| Crystal | Symmetry | Functional | Remark | Result | measured |
|---|---|---|---|---|---|
| Mn5Ti3GeO18 | Cm, no. 8 | r2SCAN | - | maximum magnetic moment on an individual atom 2.52 μB; volume magnetization μ_0M 0.00 T; E(lowest non-FM order) − E(FM) -4 meV per magnetic atom | - |
| RaTcO3 | P63/mmc, no. 194 | r2SCAN | - | maximum magnetic moment on an individual atom 1.43 μB; volume magnetization μ_0M 0.00 T; E(lowest non-FM order) − E(FM) -272 meV per magnetic atom | - |
| HgTaSeS | Pc | r2SCAN+rVV10 | - | maximum magnetic moment on an individual atom 0.21 μB; volume magnetization μ_0M 0.00 T; spin polarization ratio at the Fermi energy (absolute value) 0.00 %; E(lowest non-FM order) − E(FM) -12 meV per magnetic atom | - |
| ilmenite (iron(II) titanate) | - | r2SCAN | - | maximum magnetic moment on an individual atom 3.51 μB; volume magnetization μ_0M 0.91 T; E(lowest non-FM order) − E(FM) 24 meV per magnetic atom | ordered moment 4 μB (ilmenite, for Fe) |
| Sr4Fe4O11 | Cmmm | r2SCAN+U | - | maximum magnetic moment on an individual atom 3.84 μB; volume magnetization μ_0M 0.00 T; E(lowest non-FM order) − E(FM) -119 meV per magnetic atom | ordered moment 3.55 μB (orthorhombic oxygen-vacancy-ordered perovskite, powder, for Fe, neutron diffraction) |
| Mg5Fe(CO3)6 | P-3 | r2SCAN | - | maximum magnetic moment on an individual atom 3.46 μB; volume magnetization μ_0M 0.00 T; E(lowest non-FM order) − E(FM) -1 meV per magnetic atom | - |
| NiCoO3 | P-1, no. 2 | r2SCAN+U | - | maximum magnetic moment on an individual atom 1.61 μB; volume magnetization μ_0M 0.00 T; E(lowest non-FM order) − E(FM) -18.5 meV per magnetic atom | - |
| La3TaV2O9 | P21/c, no. 14 | r2SCAN+U | - | maximum magnetic moment on an individual atom 2.08 μB; volume magnetization μ_0M 0.00 T; E(lowest non-FM order) − E(FM) -40 meV per magnetic atom | - |
| BaAgCuAlSe4 | I-4 | r2SCAN+rVV10 | - | maximum magnetic moment on an individual atom 0.24 μB; volume magnetization μ_0M 0.00 T; spin polarization ratio at the Fermi energy (absolute value) 0.00 %; E(lowest non-FM order) − E(FM) -6 meV per magnetic atom | - |
| CrRhMoO6 | P42nm | r2SCAN+U | - | maximum magnetic moment on an individual atom 2.34 μB; volume magnetization μ_0M 0.00 T; E(lowest non-FM order) − E(FM) -9 meV per magnetic atom | - |
| Mn3Ni2Zn | P-3m1, no. 164 | r2SCAN | - | maximum magnetic moment on an individual atom 3.73 μB; volume magnetization μ_0M 1.96 T; spin polarization ratio at the Fermi energy (absolute value) 56 %; E(lowest non-FM order) − E(FM) 90 meV per magnetic atom | - |
| Zn2MnF6 | I4/m, no. 87 | r2SCAN+U | - | maximum magnetic moment on an individual atom 4.26 μB; volume magnetization μ_0M 0.00 T; E(lowest non-FM order) − E(FM) -12 meV per magnetic atom | - |
| NiGa12O19 | C2/m, no. 12 | r2SCAN | - | maximum magnetic moment on an individual atom 1.65 μB; volume magnetization μ_0M 0.00 T; E(lowest non-FM order) − E(FM) -1 meV per magnetic atom | - |
| Heusler Co2TaGa | - | r2SCAN | - | maximum magnetic moment on an individual atom 1.16 μB; volume magnetization μ_0M 0.45 T; spin polarization ratio at the Fermi energy (absolute value) 100 %; E(lowest non-FM order) − E(FM) 130 meV per magnetic atom | - |
| V2O4F | C2/m, no. 12 | r2SCAN+U+rVV10 | the magnetic order is undecided | maximum magnetic moment on an individual atom 0.67 μB; E(lowest non-FM order) − E(FM) -0.1 meV per magnetic atom | - |
| KNiO2 | P212121, no. 19 | r2SCAN+U | - | maximum magnetic moment on an individual atom 1.80 μB; volume magnetization μ_0M 0.00 T; E(lowest non-FM order) − E(FM) -175.5 meV per magnetic atom | - |